Simulation summary

Calculations on Rb2WF8 (Imm2) with DFT (r2SCAN) yield a cell volume per atom of 16.4 Å^3/atom.
Calculations on Ba3Fe2NbO9 (P-3m1) with r2SCAN+U yield a cell volume per atom of 13.1 Å^3/atom.
With DFT (r2SCAN), we obtain for Y₂Ni₄IrGa₃ (P4̄m2) a cell volume per atom of 15.8 Å^3/atom.
With r2SCAN+rVV10, we obtain for Y₂SnP (R3̄m) a cell volume per atom of 25.7 Å^3/atom.
Calculations on t-Se with r2SCAN+rVV10 yield a cell volume per atom of 26.9 Å^3/atom. Measurements on it find a volume of 27.10 Å³/atom (diffraction).
With DFT (r2SCAN), we obtain for PdPt₁₂Sn₃ (P4/mmm) a cell volume per atom of 16.0 Å^3/atom.
Calculations on Mg₂Ag₃Zn (Cmmm) with DFT (r2SCAN) yield a cell volume per atom of 17.1 Å^3/atom.
Calculations on La2Ni5Pt5 (Pmmm) with DFT (r2SCAN) yield a cell volume per atom of 16.6 Å^3/atom.
With DFT (r2SCAN), we obtain for Sc₂RhIn (P4/mmm) a cell volume per atom of 19.6 Å^3/atom.
With DFT (r2SCAN), we obtain for MnTi2Se2S2 (C2/m) a cell volume per atom of 19.4 Å^3/atom.
Calculations on ScTiN₂ (P4/mmm) with DFT (r2SCAN) yield a cell volume per atom of 10.3 Å^3/atom.
Calculations on Li8PbSn2 (R-3m) with DFT (r2SCAN) yield a cell volume per atom of 18.2 Å^3/atom.